Computed values

As measured, ScVO4 (I41/amd) has an optical gap of 3.49 eV (77 K, lowest band of the luminescence excitation spectrum). According to r2SCAN+U, scandium vanadate in No. 63 has a computed lowest direct bandgap of 3.49 eV.